formula	symmetry	method	remark	result	experiment
Mn2ZnGa	#123	DFT (r2SCAN)	-	lead of parallel spins over the best other order -36 meV per magnetic atom	-
PbRhO3	#227	DFT (r2SCAN)	-	volume 13 Å³ per atom	-
ZnScInSe4	#160	r2SCAN+rVV10	-	volume 25 Å³ per atom	-
Pd3Te2	#34	r2SCAN+rVV10	-	magnetic moment 0.0 μB per atom	-
Sr2FeWO6	P21/c	r2SCAN+U	-	shear modulus 52 GPa; Young's modulus 140 GPa	-
ZrTi2O5	#14	r2SCAN+U	-	density 4.95 g/cm³; energy above competing phases 23 meV/atom	-
K2CoO3	Cmme	hybrid DFT (HSE06)	-	calculated least direct gap 3.06 eV	-
NiAs-type iron monoantimonide	-	DFT (r2SCAN)	-	density 7.99 g/cm³; cohesive energy 3.52 eV/atom; states at Fermi level 0.511 per eV per atom	density = 8.05 g/cm³ (hexagonal, X-ray diffraction)
Ti6CrTe	#200	DFT (r2SCAN)	-	volume 17 Å³ per atom	-
Bi3Fe2SbO10	#4	r2SCAN+U+rVV10	-	largest atomic moment 3.94 μB; magnetisation 0.00 T; lead of parallel spins over the best other order -176.8 meV per magnetic atom	-
Th4Pt4CdBi	P4/m	DFT (r2SCAN)	-	shear modulus 32 GPa; Young's modulus 88 GPa	-
W5O12	#198	r2SCAN+U	-	energy above competing phases 85 meV/atom	-
Cu2FeAlO5	#2	r2SCAN+U	-	formation energy -1.7 eV per atom	-
Ruddlesden-Popper Ba2ZrO4	#139	DFT (r2SCAN)	-	volume 17 Å³ per atom	volume = 17.16 Å³/atom (diffraction)
Ba4MnFeWSbO12	#105	DFT (r2SCAN)	-	shear modulus 73 GPa; Young's modulus 182 GPa	-
Cr5Ge	#71	DFT (r2SCAN)	-	largest atomic moment 2.64 μB; magnetisation 0.30 T; size of the spin polarisation at Fermi level 99 %	-
ZnCoO2	#156	r2SCAN+U	-	volume 12 Å³ per atom	-
Y2TaO5	P42/m	DFT (r2SCAN)	-	volume 14 Å³ per atom	-
ordered MoFeGe0.5Si0.5	#26	DFT (r2SCAN)	-	formation energy -0.2 eV per atom	-
ZnZrN	#156	DFT (r2SCAN)	the magnetic order is undecided	largest atomic moment 0.20 μB; magnetisation 0.00 T; size of the spin polarisation at Fermi level 0.00 %; lead of parallel spins over the best other order -1 meV per magnetic atom	-
ZrF2	P63/mmc	r2SCAN+rVV10	-	density 5.29 g/cm³; energy above competing phases 239 meV/atom; cohesive energy 5.75 eV/atom	-
NaFeCr4S8(100) surface	#216	DFT (r2SCAN)	-	surface energy 0.5 J/m²	-
V4Co2BeB12	#71	DFT (r2SCAN)	-	density 5.27 g/cm³; energy above competing phases 34 meV/atom; cohesive energy 6.13 eV/atom; states at Fermi level 0.28 per eV per atom	-
NaTcPO5	#150	hybrid DFT (HSE06)	-	largest atomic moment 1.40 μB; magnetisation 0.00 T; lead of parallel spins over the best other order -327 meV per magnetic atom	-
Na2CaMn3Si6O18	#1	r2SCAN+U	-	magnetic moment 0.0 μB per atom	-
NiVO2	R-3m	r2SCAN+U	-	density 6.08 g/cm³; energy above competing phases 236 meV/atom	-
LuVN2	#166	DFT (r2SCAN)	-	volume 11 Å³ per atom	-
Cd3Te2Se	#44	r2SCAN+rVV10	-	shear modulus 14 GPa; Young's modulus 38 GPa	-
Cu3Pd(P2O7)2	P-1	r2SCAN+rVV10	the magnetic order is undecided	magnetic moment 0.0 μB per atom	-
MgC2	P42/mnm	hybrid DFT (HSE06)	-	calculated band gap 3.7 eV	-
FeF3 (iron trifluoride)	#51	r2SCAN+U	-	bulk modulus 53 GPa	FeF3 (R-3c): bulk modulus = 14 GPa (time-of-flight neutron powder diffraction to 8.28 GPa)
Zn2NCl(011) surface	#33	DFT (r2SCAN)	-	surface energy 0.7 J/m²	-